Q: What does Tersoff (force field) give for GeSi7 [P-43m]?
A: The volume per atom is 20.3 Å³/atom.

Q: What does PBEsol give for ordered Ta₀.₅Nb₀.₅O₂ [Cmmm] (under 5 GPa pressure)?
A: The length of lattice vector a is 6.932 Å, the b-axis length is 6.941 Å, the c lattice constant is 2.859 Å, the theoretical density is 8.157 g/cm3 and the ⟨dNN⟩ is 1.998 Å.

Task: estimate the PBEsol result for LiBiTi₂O₆ [R3] (biaxial ε∥ = -1.5%, (0001) plane).
Answer: electron effective mass 1.55 m₀

Task: estimate the PBEsol result for CoPdNi₂ [Pmm2].
Answer: length of lattice vector a 2.561 Å, b-axis length 4.093 Å, c lattice constant 4.429 Å, theoretical density 10.11 g/cm3, ⟨dNN⟩ 2.485 Å and shortest bond length from Ni to its first coordination sphere 2.464 Å

Q: What does PBE give for HfSiC2 [P3m1]?
A: The bulk modulus B0 is 166 GPa.

Q: What does PBE give for ordered TiGe₀.₅Si₁.₅ [C222] (+0.75% axial strain in the [001] direction) (remark: doubtful: the average over energy may be far from the value at the Fermi level itself, and can even change the other way)?
A: The density of states within about 0.4 eV of the Fermi energy is 0.373 states/eV per atom.

Task: estimate the HSE06@PBE result for PbCdF₄ [P4/mmm] (+1.5% axial strain in the [110] direction).
Answer: calculated electronic band gap 4.34 eV

Q: What does PBEsol+D3 give for In₃P₂As [C222]?
A: The calculated electronic band gap is 0.37 eV.

As measured, unstrained Bi2Te2S (R-3m) has a band gap of 0.22 eV (polycrystal, from the Seebeck coefficient against temperature).
Task: estimate the HSE06 result for Bi₂Te₂S [R3̄m] (+1.6% biaxial strain parallel to (0001), zero out-of-plane strain).
Answer: calculated electronic band gap 0.40 eV

Q: What does r²SCAN give for NiAu₂In₃ [P3m1]?
A: The density of states within about 0.2 eV of the Fermi energy is 0.337 states/eV per atom.

Task: estimate the PET-OMat-S (machine-learned potential) result for WTi4C5 [R-3m] (+3.6% uniaxial strain along [0001]).
Answer: volume per atom 10.4 Å³/atom

Experimentally, HgO (P3221) has a density of 11.14 g/cm³ (trigonal) and a = 3.577, c = 8.681 Å (trigonal).
Q: What does PBE+D3(BJ) give for mercuric oxide [P3₂21]?
A: The theoretical density is 10.62 g/cm3, the length of lattice vector a is 3.649 Å and the c lattice constant is 8.812 Å.

When V2O3 (R-3c) is measured, the volume is 9.88 Å³/atom (diffraction).
Q: What does PBEsol give for karelianite (vanadium sesquioxide)?
A: The volume per atom is 9.4 Å³/atom.

Q: What does LDA give for Ta3SbSe10 [P4mm] (remark: doubtful: it includes the strain energy of another functional's geometry)?
A: The E_f is -0.01 eV atom⁻¹.

Task: estimate the PET-MAD-S 1.6 (machine-learned potential) result for Ga₂AlP₃ [I4̄m2] (biaxial ε∥ = -1.6%, (001) plane).
Answer: volume per atom 20.0 Å³/atom

Q: What does r²SCAN give for ScLuBiAlO₆ [R3]?
A: The Hill shear modulus is 74.02 GPa, the E_Hill is 193.0 GPa, the stiffness matrix element C11 is 302.1 GPa, the stiffness matrix element C12 is 150.7 GPa and the stiffness matrix element C13 is 100.4 GPa.

Task: estimate the LDA+U result for KRb₃Ni₂O₄ [Amm2].
Answer: net magnetization 0.40 Bohr magnetons per atom

Q: What does PBEsol give for ThMoB4 [Cmmm]?
A: The bulk modulus B0 is 235 GPa.

Q: What does PBEsol give for In₃N₂Sb [Imm2]?
A: The density of states within about 0.2 eV of the Fermi energy is 0.213 states/eV per atom.

Task: estimate the PET-OMat-S (machine-learned potential) result for FeCo2Ni [C2/m] (+1.5% uniaxial strain along [010]).
Answer: strain-induced change in total energy 1.454 meV atom⁻¹ and uniaxial tensile stress (negative in compression) 2.697 GPa

Q: What does revPBE give for LiBiO3 [R-3]?
A: The volume per atom is 13.7 Å³/atom.

As measured, VSe2 (P-3m1) has a = 3.36, c = 6.13 Å (CdI2 type (C6)).
Task: estimate the PBE+D3(BJ) result for vanadium diselenide [P3̄m1] (remark: not the ground state).
Answer: theoretical density 6.149 g/cm3, ⟨dNN⟩ 2.471 Å, length of lattice vector a 3.300 Å, c lattice constant 5.981 Å and ⟨dNN⟩ (V site, 6-fold coordination) 2.471 Å

Q: What does PBEsol give for FeCoB₂ [P2₁/m]?
A: The density of states within about 0.2 eV of the Fermi energy is 0.669 states/eV per atom, the spin polarisation near the Fermi level is -67.32 % and the largest single-site spin moment (m_max) is 0.979 μ_B.

Task: estimate the PBEsol result for Lu2InGaO6 [P-3m1].
Answer: direction-averaged hole mass mh (harmonic mean) 0.557 m₀